DFT results

Calculations on wolframite-type indium niobate (ε_[010] = +0.5%, uniaxial) with DFT (r2SCAN) yield a mean atomic volume of 12.1 Å³ per atom. In the lab, unstrained InNbO4 (P2/c) shows a volume of 11.96 Å³/atom (diffraction).
With r2SCAN+SOC, we obtain for Pb2SnTeO4Br2 (space group Amm2) ((100) biaxial strain, ε = +2.4%) a mean atomic volume of 21.1 Å³ per atom.
Calculations on GaIn4N5 (space group I-4m2) with DFT-PBEsol yield a bulk modulus of 143 GPa.
With rVV10, we obtain for Al3SbAs2 (space group P-3m1) a mean atomic volume of 21.1 Å³ per atom.